Simulation summary

Calculations on cobalt disilicide (No. 164) with PBEsol yield a density of states within about 0.2 eV of the Fermi level of 0.532 states/eV per atom.
Calculations on wurtzite aluminum arsenide with MACE-MPA-0 (machine-learned potential) yield a bulk modulus of 86 GPa. As measured, AlAs (zincblende, F-43m) has a bulk modulus of 77.9 GPa.
Calculations on AlSb (F-43m) with LDA yield a volume of 28.7 Å³ per atom. Experimentally, AlSb (F-43m) has a volume of 28.86 Å³/atom (diffraction).
With PET-OMat-S (machine-learned potential), we obtain for WMnZn (No. 40) (remark: without LO-TO splitting) a highest zone-center phonon of 391 cm⁻¹.
With PBE, we obtain for Pb₂ZnSe₃ (No. 164) a density of 7.574 g/cm³, a mean distance to the nearest neighbour of 2.919 Å, a lattice constant a of 4.178 Å, a lattice constant c of 10.39 Å and a mean distance from the Zn site to its 6 nearest neighbours of 2.779 Å.
Calculations on hexagonal close-packed zinc (+1% uniaxial strain parallel to [0001]) with PBEsol yield a lowest optical phonon at the zone centre (negative if imaginary) of 74.51 cm⁻¹.
With GFN1-xTB (tight binding), we obtain for SnSi₅ (No. 156) (-1% biaxial strain parallel to (0001)) a volume of 23.1 Å³ per atom.
Calculations on bcc Fe (Im-3m) with MACE-MPA-0 (machine-learned potential) yield a volume of 11.9 Å³ per atom. In experiments on it, the volume is 11.73 Å³/atom (diffraction).